Simulation summary

- MgZnTe2 in R3m: HSE calculated VBM–CBM gap 2.34 eV
- SnScSe₃ in P3̄1m: HSE calculated VBM–CBM gap 1.01 eV
- Se9S in P3121: HSE calculated VBM–CBM gap 1.70 eV
- AlGa₂ZnLaP₄O in P6₃mc: HSE calculated VBM–CBM gap 1.82 eV
- Sn2Ge3PI in Fdd2: HSE calculated VBM–CBM gap 0.39 eV
- Hf₂ON₂ in P3̄c1: HSE calculated VBM–CBM gap 3.62 eV
- θ-Al2O3 in C2/m: r²SCAN calculated VBM–CBM gap 5.55 eV; vs observed: band gap = 7.4 eV (θ)
- Lu₅CN₄ in I4/mmm: r²SCAN calculated VBM–CBM gap 0.00 eV
- Zn4B6O13 in I-43m: DD-r2SCANH with spin-orbit coupling calculated VBM–CBM gap 7.22 eV; vs observed: band gap = 5.71 eV (UV cutoff edge in transmission)
- ThSc3Ru4 in R-3m: r²SCAN calculated VBM–CBM gap 0.00 eV
- Be2AlSi3O5N3 in Pm: r²SCAN calculated VBM–CBM gap 4.20 eV
- ErRb₅Br₈ in C2/m: HSE (remark: 4f levels left out) calculated VBM–CBM gap 5.15 eV
- actinium sulfide in R3̄c: HSE calculated VBM–CBM gap 3.99 eV
- SnTiO₄ in Cmm2: an optimally tuned hybrid with spin-orbit coupling calculated VBM–CBM gap 4.06 eV
- In₇Pd₉Se₄ in R3̄m: r2SCAN+rVV10 calculated VBM–CBM gap 0.00 eV
- Cd₂HfCN₄ in P3̄m1: r²SCAN calculated VBM–CBM gap 0.64 eV
- In₂AgNaSe₄ in P2/c: HSE calculated VBM–CBM gap 0.85 eV
- Pb₂Te₇O₁₆ in P3: HSE calculated VBM–CBM gap 4.43 eV
- thallium indium disulfide-III: HSE calculated VBM–CBM gap 0.97 eV; vs observed: TlInS2 (layered, C2/c): band gap = 2.28 eV (fundamental absorption edge)
- SrMo5O8 in P21/c: HSE calculated VBM–CBM gap 0.68 eV
- Ga₂InCa₂Si₃O₁₂F in P2₁/m: HSE calculated VBM–CBM gap 5.56 eV
- HfRbCsO₃ in Pnma: HSE calculated VBM–CBM gap 5.26 eV
- MgNaRbBr₂Cl₂ in Pmc2₁: DD-r2SCANH with spin-orbit coupling calculated VBM–CBM gap 7.40 eV
- InBiS in C2/m: HSE calculated VBM–CBM gap 0.96 eV